DFT results

| crystal | symmetry | system | functional | remark | result | experiment |
|---|---|---|---|---|---|---|
| RhLiNa2H6 | #225 | - | DFT (r2SCAN) | - | mean electronic relative permittivity 3.844; long-wavelength refractive index (mean over directions) 1.961; birefringence (extraordinary less ordinary index) 0.000 | - |
| Nb3Ti | #71 | - | DFT (r2SCAN) | - | density of states within about 0.2 eV of the Fermi level 1.449 states/eV per atom; mean Fermi velocity 3.614 10⁵ m/s | - |
| 10H-ZnS | - | -0.75% biaxial strain in the (11-20) plane | GLLB-SC | - | computed band gap 3.69 eV | unstrained ZnS (phase not stated): band gap 3.8 eV (298 K) |
| VTl2F6 | #225 | -0.8% uniaxial strain along [111] | DFT (PBEsol) | - | volume 17.0 Å³ per atom | - |
| SiS2 | #58 | - | mBJ | - | computed smallest direct gap 1.627 eV | - |
| MgZnSSe | R3m | -0.8% biaxial strain in the (10-10) plane | PET-OMat-S+D3(BJ) (machine-learned potential) | - | volume 22.3 Å³ per atom | - |
| Sc2Te2S | C2/c | - | WC | - | density of states within about 0.4 eV of the Fermi level 0.121 states/eV per atom | - |
| β-MoB | #63 | +3.6% biaxial strain in the (100) plane | HSEsol | - | density of states within about 0.2 eV of the Fermi level 0.365 states/eV per atom; mean Fermi velocity 7.031 10⁵ m/s; energy relative to the unstrained cell 53.12 meV/atom; mean in-plane stress, positive in tension 22.46 GPa | - |
| ordered In1.5Ga0.5S1.5Se1.5 | #146 | - | hybrid DFT (HSE06) | - | volume 22.8 Å³ per atom | - |
| SrCa3Te4 | Cmmm | - | DFT (r2SCAN) | - | static dielectric constant 11.5 | - |
| CdPbSe2 | #166 | -1% uniaxial strain along [0001] | PET-MAD-S 1.6 (machine-learned potential) | - | volume 26.0 Å³ per atom | - |
| K2RbNaOI2 | #107 | - | DFT-LDA | - | volume 31.0 Å³ per atom | - |
| PbRb2F2Cl2 | #139 | - | r2SCAN+rVV10+SOC | - | computed smallest direct gap 2.829 eV | - |
| 1T-TiS2 | P-3m1 | +2.25% shear strain between [11-20] and [1-100] | HSE06+D3(BJ) | doubtful | computed band gap 0.29 eV | unstrained TiS2 (CdI2 type, P-3m1): band gap 0.3 eV (single crystal) |
| IrN2 | P21/c | +1.5% uniaxial strain along [100], other dimensions held | hybrid DFT (HSE06) | - | mean distance to the nearest neighbour 1.623 Å; shortest distance from N to its first shell of neighbours 1.419 Å; longest distance from N to its first shell of neighbours 1.419 Å | - |
| tetragonal MoBaO4 | - | +0.8% uniaxial strain along [100] | DFT (PBEsol) | - | static dielectric constant 10.2 | unstrained MoBaO4 (I41/a): static permittivity 9.84 (microwave dielectric measurement) |
| Ni2Al | I4/mcm | at 8 GPa | DFT (r2SCAN) | - | lowest optical phonon at the zone centre (negative if imaginary) -51.27 cm⁻¹ | - |
| Mg4Co2Fe | #139 | - | DFT (PBEsol) | - | magnetic moment 0.49 μB per atom | - |
| SnGe5P6 | #8 | at 1.5 GPa | DFT-LDA | - | density of states within about 0.4 eV of the Fermi level 0.091 states/eV per atom | - |
| Al2CaGe2O8 | #147 | - | DFT (r2SCAN) | - | volume 13.7 Å³ per atom | - |
| Sr6S5Te | #12 | - | DFT (r2SCAN) | without LO-TO splitting | highest zone-center phonon 245 cm⁻¹ | - |
| ordered Mg0.5Zn0.5RbF3 | #225 | - | DFT (r2SCAN) | - | formation energy -3.18 eV per atom | - |
| Ir7PdSi4 | #121 | - | mBEEF | - | volume 14.4 Å³ per atom | - |
| ordered In0.75Al0.25Sb0.25As0.75 | #25 | - | DFT (r2SCAN) | - | electron effective mass 0.03 electron masses | - |
| Ba4Sb2O | #107 | - | DFT (r2SCAN) | - | volume 36.7 Å³ per atom | Ba4Sb2O (I4/mmm): volume 33.55 Å³/atom (diffraction) |
| CaS2 | #63 | - | DFT (r2SCAN) | - | formation energy -1.48 eV per atom | - |
| PtNi5 | P-6m2 | - | AM05+SOC | - | magnetic moment 0.58 μB per atom | - |
| BeCdSSe | #156 | - | r2SCAN+D3(BJ) | - | computed band gap 2.21 eV | - |
| ordered PtAl0.25Ga0.75 | #229 | - | DFT-LDA | doubtful: it includes the strain energy of another functional's geometry | formation energy -0.58 eV per atom | - |
| Ti2SiC MAX phase | - | - | DFT (PBEsol) | - | volume 12.6 Å³ per atom | - |
| TiAgNaRb2Se4 | #21 | at 4 GPa | DFT (r2SCAN) | - | lattice constant a 6.392 Å; lattice constant b 13.00 Å; lattice constant c 5.894 Å; density 4.513 g/cm³; mean distance to the nearest neighbour 2.685 Å; shortest distance from Se to its first shell of neighbours 2.401 Å | - |
| MgBa2F6 | #139 | -0.75% biaxial strain in the (001) plane | hybrid DFT (HSE06) | - | computed smallest direct gap 8.952 eV | - |